{"compound": "CoFe", "space_group": "P2/c", "method": "DFT-PBEsol", "density of states within about 0.2 eV of the Fermi level [states/eV per atom]": 0.940, "spin polarisation near the Fermi level [%]": -63.64, "largest spin moment on one atom [μB]": 2.595, "measured": "Fe0.5Co0.5 (B2, Pm-3m): ordered moment = 3 μB (for Fe, ordered alloy, approximate value, polarised neutron diffraction)"}
{"compound": "ordered Ga0.75Al0.25N", "space_group": "P3m1", "system": "(10-10) in-plane biaxial strain of +1%, no out-of-plane cell relaxation", "method": "HSE06@PBE", "theoretical band gap [eV]": 3.43, "measured": "Ga0.75Al0.25N (alloy): optical gap = 4.2 eV (film, nanostructure, 10 K, approximate absorption edge, waveguide layer in GaN quantum dot heterostructure, photoluminescence excitation)"}
{"compound": "rhombohedral rubidium germanium triiodide", "system": "biaxially strained by +3% in the (10-10) plane", "method": "rSCAN", "remark": "doubtful: the k-mesh, or the interpolation on it, may be too coarse", "hole mass (harmonic mean over directions) [m_e]": 0.247, "energy relative to the unstrained cell [meV/atom]": -9.604}
{"compound": "spinel dicobalt titanate", "space_group": "Fd-3m", "system": "at 10 gigapascals", "method": "MACE-MPA-0 (machine-learned potential)", "volume [Å³ per atom]": 10.4}
{"compound": "SnSi3C2Ge2", "space_group": "P3m1", "method": "SCAN", "remark": "doubtful: it includes the strain energy of another functional's geometry", "energy of formation [eV per atom]": 0.18}
{"compound": "rock-salt VH", "space_group": "Fm-3m", "method": "DFT-PBEsol", "density [g/cm³]": 5.818, "mean distance to the nearest neighbour [Å]": 1.950, "lattice constant a [Å]": 3.900, "mean distance from the V site to its 6 nearest neighbours [Å]": 1.950, "measured": "VH (phase not stated): density = 5.4 g/cm³"}
{"compound": "AlIn5As6", "space_group": "Cm", "system": "-2% axial strain in the [010] direction", "method": "DFT-PBEsol", "longest distance from In to its first shell of neighbours [Å]": 2.641, "mean transverse strain [%]": 0.586}
{"compound": "GeBi2Te4", "space_group": "R3m", "method": "optB88-vdW", "theoretical smallest direct gap [eV]": 0.385, "measured": "GeBi2Te4 (R-3m): band gap = 0.2 eV"}
{"compound": "zinc-blende gallium(III) phosphide", "system": "biaxially strained by +2.4% in the (001) plane", "method": "DFT-PBE", "theoretical smallest direct gap [eV]": 1.206, "measured": "unstrained GaP (zincblende, F-43m): smallest direct gap = 2.8 eV (0 K)"}
{"compound": "Sm-type metallic lithium", "method": "DFT-PBEsol", "density of states within about 0.2 eV of the Fermi level [states/eV per atom]": 0.496, "mean Fermi velocity [10⁵ m/s]": 7.673}
{"compound": "copper cobalt tin selenide (Cu2CoSnSe4)", "space_group": "C2", "system": "biaxially strained by +1% in the (001) plane", "method": "DFT-PBE", "lattice constant a [Å]": 8.137, "lattice constant b [Å]": 11.53, "lattice constant c [Å]": 5.692, "density [g/cm³]": 5.494, "mean distance to the nearest neighbour [Å]": 2.438, "shortest distance from Sn to its first shell of neighbours [Å]": 2.642, "measured": "unstrained Cu2CoSnSe4 (tetragonal, I-42m): density = 5.66 g/cm³ (calculated from X-ray cell)"}
{"compound": "ordered W0.8Mo0.2N", "space_group": "P-6m2", "system": "-1% axial strain in the [0001] direction", "method": "SCAN", "theoretical band gap [eV]": 0.00}
{"compound": "Ge2ZrNbO6", "space_group": "Amm2", "method": "DFT-r2SCAN", "density of states within about 0.2 eV of the Fermi level [states/eV per atom]": 0.344}
{"compound": "Zr4Nb2CN5", "space_group": "Pm", "system": "-2% biaxial strain in the (100) plane", "method": "DFT-PBEsol", "lattice constant a [Å]": 5.631, "lattice constant b [Å]": 3.126, "lattice constant c [Å]": 7.634, "density [g/cm³]": 7.819, "mean distance to the nearest neighbour [Å]": 2.213, "shortest distance from Nb to its first shell of neighbours [Å]": 2.197}
{"compound": "SrSc2HfO6", "space_group": "Imm2", "system": "at 8 gigapascals", "method": "DFT-PBEsol", "mean electron mass [electron masses]": 1.30}
{"compound": "zinc-blende Si0.5Ge0.5", "space_group": "F-43m", "system": "biaxially strained by +1.5% in the (001) plane", "method": "DFT-PBE", "density [g/cm³]": 3.712, "mean distance to the nearest neighbour [Å]": 2.446, "shortest distance from Si to its first shell of neighbours [Å]": 2.446, "longest distance from Si to its first shell of neighbours [Å]": 2.446, "strain normal to the (001) plane [%]": -1.076}